Computed values

1. Sr₄SbBiO (space group I4mm, #107): HSE calculated band gap 1.55 eV
2. CoPt₂NiSi₂ (space group R3m, #160), (0001)-plane biaxial strain: +1.5%: SCAN+rVV10 calculated band gap 0.00 eV
3. HgAsOSe (space group C2, #5): GGA-PBEsol calculated band gap 1.15 eV
4. CrGaV₂O₈ (space group C2/m, #12): rVV10 calculated band gap 1.22 eV
5. NaIn₂Cl₃ (space group C2/m, #12): r²SCAN calculated band gap 1.72 eV
6. MgVI₄ (space group R3̄m, #166), +1.2% strain applied along the [112̄0] axis: HSE06+D3(BJ) (remark: doubtful: the k-points may have missed a band edge, or a crossing of bands) calculated band gap 3.49 eV
7. Cs₄KCuO₂Te (space group P4/mmm, #123): GGA-PBEsol calculated band gap 0.78 eV
8. fergusonite yttrium niobate (space group C2/c, #15): GGA-PBEsol calculated band gap 3.55 eV; vs experiment: band gap 4.56 eV (monoclinic fergusonite, powder, 300 K, diffuse reflectance)
9. SnVGe₂ (space group Pmc2₁, #26), keeping the SnSiGe₂ lattice: HSE calculated band gap 0.00 eV
10. Ga₄SnSb₂Se (space group I4̄2m, #121): HSE calculated band gap 0.59 eV
11. MoW₂N₃ (space group R32, #155): HSE12s calculated band gap 0.00 eV
12. ordered ZrZnAl₀.₅In₁.₅ (space group Fmmm, #69): HSE calculated band gap 0.00 eV
13. ordered Cd₀.₂Mg₀.₈Se₀.₈Te₀.₂ (space group Imm2, #44): HSE calculated band gap 2.27 eV
14. InN (space group F-43m): PBEsol0 calculated band gap 1.05 eV; vs experiment: band gap 0.61 eV (zincblende, direct)
15. Mo₆PtAg (space group Pm3̄, #200): r²SCAN calculated band gap 0.00 eV
16. Ca₄GeTe₅ (space group I4/mmm, #139): r²SCAN+rVV10 calculated band gap 1.19 eV
17. fluorite thoria, pressurized to 6 GPa: mTASK calculated band gap 6.12 eV; vs experiment: ThO2 (Fm-3m) at ambient pressure: band gap 5.75 eV
18. CuGa2AsS2 (space group I-4m2), -1% uniaxial strain along [100]: HISS calculated band gap 1.70 eV
19. SrMg5 (space group P6/mmm): WC calculated band gap 0.00 eV
20. ordered Zr₀.₅Ti₀.₅Cl₂F (space group I4/mmm, #139): DFT-LDA calculated band gap 0.00 eV
21. ordered Hg₀.₂Zn₀.₈S₀.₆Te₀.₄ (space group Imm2, #44): DD-r²SCANH calculated band gap 1.41 eV
22. alpha-ThSi2-type lanthanum digermanide (space group I4₁/amd, #141), +1.5% [001] uniaxial strain, lateral dimensions fixed: HSE calculated band gap 0.00 eV; vs experiment: unstrained LaGe2 (ThSi2 type (tI12), I41/amd): band gap 0 eV (a metal, no gap)
23. SrSn₃S₄ (space group R3̄m, #166): HSE calculated band gap 0.60 eV
24. Cs₂Rb₂AuBr₃ (space group Cmmm, #65): HSE calculated band gap 3.95 eV
25. RbK₂H₂F (space group I4/mmm, #139), (001)-plane biaxial strain: -0.75%: M08-SO calculated band gap 6.71 eV
26. LaYPtCu (space group Amm2, #38), keeping the LaYPtPd lattice: r²SCAN+SOC calculated band gap 0.00 eV
27. Cd₆S₂Te₃Se (space group P1, #1): HISS calculated band gap 1.83 eV
28. ZrPdGe (space group F-43m), on the lattice of TiPdGe: PBE0 calculated band gap 1.66 eV
29. double perovskite Ba₂MgTeO₆: rSCAN calculated band gap 2.98 eV
30. ordered GaAl₀.₅In₀.₅NAs (space group Pm, #6): r²SCAN calculated band gap 0.00 eV
31. WZ indium arsenide: HSE calculated band gap 0.44 eV; vs experiment: InAs (wurtzite, P63mc): band gap 0.44 eV (nanostructure, 300 K, polarized photocurrent spectroscopy)
32. eta-AuSn₄ (space group Ccce, #68), (010)-plane biaxial strain: +1.6%: r²SCAN+SOC calculated band gap 0.00 eV